Computed values

## In2Ag5F12 (C2/m)
r2SCAN meta-GGA results
maximum integrated spin magnetization within an atomic sphere: 0.37 μB

## BiMnRb (P4/nmm)
r²SCAN+rVV10 results
maximum integrated spin magnetization within an atomic sphere: 4.37 μB
experimental value: ordered moment = 4.24 μB (powder, for Mn, 4.2 K, neutron diffraction)